compound  space group  system  method  average volume per atom [Å^3/atom]  measured
cubic perovskite CsHgF3  Pm-3m, No. 221  -  PET-MAD-S 1.6+D3(BJ) (machine-learned potential)  19.1  volume = 19.09 Å³/atom (diffraction)
barium disulfide  C2/c, No. 15  -  SevenNet-l3i5 (machine-learned potential)  30.4  volume = 29.04 Å³/atom (diffraction)
InGaAl2N4  P-42m, No. 111  uniaxial strain ∥ [100]: -2%  PET-OMat-S (machine-learned potential)  12.1  -
Mg2SnSiN4  I-42m, No. 121  -  PBEsol  12.1  -
ordered Mg0.5Zn0.5O  R-3m, No. 166  under biaxial strain of +0.75% in the (0001) plane  SevenNet-l3i5 (machine-learned potential)  10.0  -
baddeleyite (zirconia)  -  -  PET-MAD-S 1.6+D3(BJ) (machine-learned potential)  11.7  volume = 11.73 Å³/atom (298 K, diffraction)
lithium scandium tetrafluoride  R-3m, No. 166  at p = 1.5 GPa  LDA  10.2  -
MnFe2PtB2  Cmm2, No. 35  -  PBEsol  9.7  -
CrSnF6  R-3, No. 148  -  PBE  15.9  -
tantalum pentoxide  Cmmm, No. 65  under biaxial strain of -2% in the (100) plane  PBE  13.8  unstrained Ta2O5 (Pmmm): volume = 12.73 Å³/atom (diffraction)
SnGe2Si5  P3m1  -  GFN1-xTB (tight binding)  23.5  -
TiMoRe2  Fm-3m  -2% biaxial strain in the (110) plane  SCAN  14.5  -
Au2CuSn3  P63/mcm  +2% biaxial strain in the (0001) plane  PET-MAD-S 1.6 (machine-learned potential)  22.1  -
delafossite copper indium oxide  -  -  LDA  13.4  volume = 13.60 Å³/atom (diffraction)
SmKO2  P63/mmc, No. 194  -  SevenNet-0 (machine-learned potential)  20.3  -
hafnium oxide  I41/amd, No. 141  -  PBEsol  29.7  HfO2 (P21/c): volume = 11.53 Å³/atom (diffraction)
GaAlP2  P3m1  -  PBEsol  20.3  -
SbGa3Al2N6  P3m1, No. 156  -  PET-OMAD-S (machine-learned potential)  12.0  -
B1 yttrium nitride  -  -  RPBE  15.1  volume = 14.65 Å³/atom (diffraction)
Hg2CdSTe2  Imm2, No. 44  -  Stillinger-Weber (force field)  30.6  -
HfSe2  Fm-3m  -  SCAN  22.9  -
ordered W0.75Mo0.25Si2  C2/m, No. 12  uniaxial strain ∥ [010]: -0.75%  MACE-MPA-0 (machine-learned potential)  13.5  -
CaZn2P2  P-3m1  -  PBEsol  18.5  volume = 19.31 Å³/atom (diffraction)
ordered Cs0.25K0.75Cl  R-3m, No. 166  -  SevenNet-l3i5+D3(BJ) (machine-learned potential)  33.3  -
tungsten diarsenide  P6222, No. 180  -  r2SCAN  16.2  -
Ba2S3  I41md  -  PBEsol  27.6  -
CaSc2ZrO6  P21/c  -  PBEsol  12.6  -
HfTi2Ta3N6  Pmm2, No. 25  -  CHGNet 0.3.0 (machine-learned potential)  10.6  -
Pb2MgIrO6  Fm-3m  -  MACE-MPA-0 (machine-learned potential)  12.8  -
Pb2AlTaO6  Fm-3m, No. 225  -  MACE-MPA-0 (machine-learned potential)  12.5  -
CdInAlO4  Imma, No. 74  -  PBE  12.5  -
PbHgS2  P3m1, No. 156  -  optB88-vdW  31.5  -